Nb5Sb4 (I4/m): calculated and measured properties

Volume: calculated: r2SCAN+rVV10 21.18 Å³/atom; r2SCAN 21.46 Å³/atom; MACE-MPA-0 (machine-learned potential) 21.3 Å³/atom; PBE 21.54 Å³/atom; vdW-DF3-opt2 21.11 Å³/atom; PBEsol 20.7 Å³/atom | experiment: 21.02 Å³/atom (diffraction)
Density: calculated: PBE 8.15 g/cm³; PBEsol 8.48 g/cm³; r2SCAN 8.18 g/cm³; vdW-DF3-opt2 8.32 g/cm³; r2SCAN+rVV10 8.29 g/cm³ | experiment: 8.17 g/cm³
Lattice constant c: calculated: PBE 3.575 Å | experiment: 3.557 Å (Ti5Te4 type)